Computed values

## C2 Pb1 Si1 [P3m1], under biaxial strain of -2% in the (0001) plane
GW (G0W0 from PBEsol) results
calculated lowest direct bandgap: 1.002 eV

## InGaNSb [R3m]
PBE+D3(BJ) results
D(E) averaged from about 0.2 eV below to about 0.2 eV above E_F: 0.238 states/eV per atom

## Ga1 Te1, freestanding sheet
optB88-vdW results
ionization energy: 5.44 eV

## GeSi2O6 [C2]
HSE06@PBE results
calculated band gap E_g: 6.49 eV

## Al2 In1 N5 Sc2 [C2/c]
DFT-r2SCAN results
remark: doubtful
m_h* (harmonic average over directions): 0.549 m_0

## Bi2SeTe2 [C2/m]
PET-OMAD-S (machine-learned potential) results
remark: doubtful: it includes the strain energy of another functional's geometry
E_f: -0.19 eV/atom
lab value: Bi2SeTe2 (R-3m): formation enthalpy -102 kJ/mol (at 298 K, by electromotive force measurements)

## Ba2 Nb1 O6 Ti1 [P4/mmm]
DFT-PBE results
D(E) averaged from about 0.2 eV below to about 0.2 eV above E_F: 0.222 states/eV per atom

## As1 Na1 S2 [R3̄m], at p = 4.5 GPa
PBE0@PBE results
calculated lowest direct bandgap: 2.941 eV
lab value: As1 Na1 S2 (P21/c) at ambient pressure: band gap 2.23 eV

## ZrTiN2 [P4/mmm], +0.5% biaxial strain in the (110) plane
DFT-PBEsol results
D(E) averaged from about 0.2 eV below to about 0.2 eV above E_F: 0.409 states/eV per atom
Fermi velocity averaged over the Fermi surface: 7.426 10⁵ m/s
E_strained − E_unstrained: 1.032 meV per atom
half-trace of the in-plane stress tensor (compression negative): 3.276 GPa

## Al5 Cu1 W2 [P4/mmm], under biaxial strain of -1.6% in the (110) plane
DFT-PBE results
remark: doubtful
D(E) averaged from about 0.2 eV below to about 0.2 eV above E_F: 0.118 states/eV per atom
half-trace of the in-plane stress tensor (compression negative): -6.716 GPa

## CdTaSbO6 [F-43m]
SevenNet-0+D3(BJ) (machine-learned potential) results
mean atomic volume: 13.5 Å3/atom

## As2 S2 Se1, freestanding sheet, in-plane strain: +1%, biaxial
PET-OMat-S (machine-learned potential) results
E_strained − E_unstrained: 0.632 meV per atom
mean in-plane 2D stress (positive = tensile): 0.188 N/m

## As1 B1 In1 P1 [Pm]
WC results
remark: doubtful
D(E) averaged from about 0.2 eV below to about 0.2 eV above E_F: 0.053 states/eV per atom

## NbMoS4 [P-6m2], +4.5% biaxial strain in the (0001) plane
DFT (LDA) results
D(E) averaged from about 0.2 eV below to about 0.2 eV above E_F: 0.496 states/eV per atom

## Re2 S1 Se1 Te2 [P3m1]
rev-vdW-DF2 results
mean atomic volume: 21.5 Å3/atom

## In2 Te3 [P3m1]
r2SCAN+D3(BJ) results
D(E) averaged from about 0.2 eV below to about 0.2 eV above E_F: 0.281 states/eV per atom

## Co3 Li4 Ni1 O8 [R3̄m]
DFT-PBEsol results
E_f: -1.53 eV/atom

## anti-Ruddlesden-Popper Sr₄Sb₂O [I4/mmm]
RPBE results
bulk modulus B_0: 40 GPa

## Pb6S5Se [C2/m], +1.5% biaxial strain in the (100) plane
PET-OMat-S (machine-learned potential) results
mean atomic volume: 28.1 Å3/atom

## Hf1 S2 [P6₃mc]
PBE+D3(BJ) results
calculated band gap E_g: 0.98 eV
lab value: Hf1 S2 (phase not stated): band gap 1.96 eV (single crystal, 298 K, indirect, E perpendicular to c, optical transmission)

## Mo1 Te4 Zr1 [P6̄m2]
r2SCAN+rVV10 results
mean atomic volume: 28.4 Å3/atom

## Ga3 P2 Sb1 [P3m1]
PET-OMAD-S (machine-learned potential) results
mean atomic volume: 22.7 Å3/atom

## O6 Si2 Sn1 [C222], +2.4% uniaxial deformation along [010]
DFT-PBEsol results
mean atomic volume: 16.4 Å3/atom

## cubic perovskite PbHfO₃
PET-MAD-S 1.6 (machine-learned potential) results
remark: without LO-TO splitting
ω_max(Γ): 573 cm-1